LiCeSn2 (Cmcm): theory against experiment

Volume
- expt.: 22.71 Å³/atom (diffraction)
- calculated, r2SCAN meta-GGA: 24.78 Å³/atom
- calculated, DFT (PBEsol): 23.39 Å³/atom
- calculated, PET-OMat-S (machine-learned potential): 24.68 Å³/atom